- tetragonal BaCaSn2O6 in P4/mmm: HSE06@PBE calculated E_g 3.0 eV
- 1T-SnSSe, [11-20] axis strained uniaxially by +3.6%: hybrid DFT (HSE06) calculated E_g 1.1 eV; vs measured: SnSSe (alloy, P-3m1): band gap 1.59 eV (nanostructure, diffuse reflectance)
- monoclinic CoPt2PdSi4 in Pm, +1% (100) biaxial strain: DFT (PBE) calculated E_g 0.0 eV
- TaSiGe2 in P3m1: WC calculated E_g 0.0 eV
- cubic Hf3SnO8 in P-43m: HSE06@PBE calculated E_g 5.5 eV
- monoclinic Pb3Si3N8 in Pm: MS2 calculated E_g 0.0 eV
- monoclinic WMo2VTe8 in Pm, (001) in-plane biaxial strain of +1%, no out-of-plane cell relaxation: PBE+D3(BJ) calculated E_g 0.0 eV
- tetragonal IrCoAl2 in P4/mmm: vdW-DF-C09 calculated E_g 0.0 eV